Computed values

Calculations on Fe6PtPdNi2 [P4mm] with HISS yield a largest spin moment on one atom of 3.369 μB.
Calculations on CuMnGaS3 [P1] (spins 90° spiral) with GGA-PBEsol yield a largest spin moment on one atom of 4.119 μB and an energy relative to the parallel start of -12.08 meV per Mn atom.
With N12, we obtain for Zn2CrO4 [C2/c] (fixed Zn2WO4 cell) a largest spin moment on one atom of 1.699 μB.
Calculations on Fe3As2O8 [P-1] ((001)-plane biaxial strain: +2%) with r²SCAN yield a largest spin moment on one atom of 3.492 μB, an energy relative to the unstrained cell of 4.892 meV/atom and a mean in-plane stress, positive in tension of 3.171 GPa.
Calculations on V2Nb2S5Se3 [Pm] (spins ferromagnetic) with HSE06+D3(BJ) yield a largest spin moment on one atom of 1.672 μB.
Calculations on Pb2FeTaO6 [P4/mmm] with HSE06 (remark: not the ground state) yield a largest spin moment on one atom of 4.258 μB. As measured, Pb2FeTaO6 (alloy, R3m) has an ordered moment of 3.08 μB (for Fe, 10 K, neutron powder diffraction).
Calculations on C6H8Cl6Cu2N4 [P-1] (-2.4% biaxial strain in the (001) plane, other dimensions held) with SOGGA11 (remark: not the ground state) yield a largest spin moment on one atom of 0.536 μB.
Calculations on ScCuF6 [R-3m] with MS-PBEl yield a largest spin moment on one atom of 1.148 μB.
With r²SCAN-L, we obtain for Ba3IrO6 [Fm-3m] a largest spin moment on one atom of 1.545 μB.
With HSE06, we obtain for HfCuF6 [P-3] a largest spin moment on one atom of 0.877 μB.
With r²SCAN, we obtain for CuFeS2 [I-4] (under uniaxial strain of +3% in the [001] direction) a largest spin moment on one atom of 3.265 μB. In the lab, unstrained CuFeS2 (chalcopyrite, tetragonal, I-42d) shows an ordered moment of 3.85 μB (for Fe, powder neutron diffraction).
With HSE06, we obtain for CaMnO2 [Pmmn] (under 2 GPa pressure) a largest spin moment on one atom of 4.430 μB.
With GGA-PBEsol, we obtain for InMnI3 [C2/m] a largest spin moment on one atom of 4.181 μB.
With HSE06, we obtain for BaCaMnCoO5 [I4/mmm] a largest spin moment on one atom of 3.491 μB.
Calculations on LiMgFeO3 [Imm2] (under uniaxial strain of +0.75% in the [001] direction) with r²SCAN yield a largest spin moment on one atom of 4.039 μB, an energy relative to the unstrained cell of 0.281 meV/atom and a uniaxial stress, positive in tension of 1.849 GPa.
With HSE06+D3(BJ), we obtain for AuCoCl3 [Cmc21] a largest spin moment on one atom of 2.630 μB.
Calculations on BaCo2Cl6 [P-31m] with HSE12 yield a largest spin moment on one atom of 2.703 μB.
With LDA+U, we obtain for perovskite TlMnF3 (under uniaxial strain of -2% in the [001] direction) a largest spin moment on one atom of 4.511 μB. When unstrained TlMnF3 (cubic perovskite, Pm-3m) is measured, the ordered moment is 4.9 μB (for Mn, 4.2 K, neutron diffraction).
With WC, we obtain for rhombohedral BiFeO3 a largest spin moment on one atom of 3.478 μB. Experimentally, it has an ordered moment of 4.11 μB (rhombohedrally distorted perovskite, single crystal, for Fe).
Calculations on GdNbO4 [C2/c] ((001)-plane biaxial strain: +3%) with DD-PBE0 yield a largest spin moment on one atom of 6.835 μB.
With LDA, we obtain for C18H19F2FeN6O3S2 [Cc] a largest spin moment on one atom of 3.902 μB.
Calculations on LiMnZrS4 [Imma] with GGA-PBEsol yield a largest spin moment on one atom of 3.292 μB.
With r²SCAN, we obtain for Sr3CaNi4O8 [Pm] a largest spin moment on one atom of 1.636 μB.
With HSE06, we obtain for Mn3AsCl2Br [Pm] a largest spin moment on one atom of 4.544 μB.